rVV10 gives monoclinic C6N4 (tetracyanoethylene) (P21/c) (at 1.5 GPa) a volume of 13.6 Å³ per atom. HISS gives tetragonal Nb5Fe (P4/mmm) (-0.8% biaxial strain in the (001) plane) a volume of 17.0 Å³ per atom. AM05 predicts that hcp ruthenium (P63/mmc) has a volume of 13.1 Å³ per atom. As measured, Ru (P63/mmc) has a volume of 13.55 Å³/atom (diffraction). r2SCAN gives cubic RhAsSe (P213) a volume of 17.7 Å³ per atom. PBEsol predicts that orthorhombic ScSbO4 (Cmmm) (-3% biaxial strain in the (010) plane) has a volume of 11.3 Å³ per atom. PBEsol gives Sc4C3 (I-43d) a volume of 13.0 Å³ per atom. r2SCAN gives monoclinic Sr2WO5 (C2/c) (-2.4% biaxial strain in the (001) plane) a volume of 14.2 Å³ per atom. PBEsol predicts that monoclinic Na3EuBi2S6 (C2/m) has a volume of 23.3 Å³ per atom. vdW-DF2 predicts that orthorhombic ordered AlAs0.2Sb0.8 (Imm2) has a volume of 31.2 Å³ per atom. PBEsol gives Sr2AlNbO6 (Fm-3m) (+0.5% biaxial strain in the (110) plane) a volume of 11.8 Å³ per atom. PBEsol predicts that hexagonal Hf2TiN (P63/mmc) has a volume of 15.8 Å³ per atom. MACE-MPA-0 (machine-learned potential) predicts that MgLaPd2Ge (I-4m2) has a volume of 20.6 Å³ per atom. r²SCAN+rVV10 gives hexagonal Mg3Sc3Cu2 (P-62m) a volume of 20.0 Å³ per atom. HISS predicts that tetragonal Ti6MoWCo4 (I4/mmm) has a volume of 13.7 Å³ per atom. PET-MAD-S 1.6+D3(BJ) (machine-learned potential) predicts that wurtsalt ZnZrN2 (at 5 GPa) has a volume of 11.8 Å³ per atom. PBEsol gives LaCoNiAs2 (F222) a volume of 16.7 Å³ per atom. PBEsol gives monoclinic MgZn2HgTe4 (Pm) a volume of 30.8 Å³ per atom. PET-MAD-S 1.6 (machine-learned potential) predicts that orthorhombic MgCd3SeTe3 (Pmm2) has a volume of 33.0 Å³ per atom. r2SCAN gives rhombohedral LiLaSe2 (R-3m) a volume of 26.0 Å³ per atom. rev-vdW-DF2 gives trigonal BeTe (beryllium telluride) (P-3m1) a volume of 23.4 Å³ per atom. r2SCAN gives cubic Cd6TiO8 (Fm-3m) a volume of 13.4 Å³ per atom. HSE06 gives rhombohedral ordered BiTe0.5S0.5 (R3m) a volume of 28.2 Å³ per atom. PBEsol predicts that rhombohedral B5Bi2As2Sb (R3m) has a volume of 17.0 Å³ per atom. OFR2 predicts that rhombohedral NaMoCl6 (R-3) (+2% uniaxial strain along [0001]) has a volume of 24.1 Å³ per atom.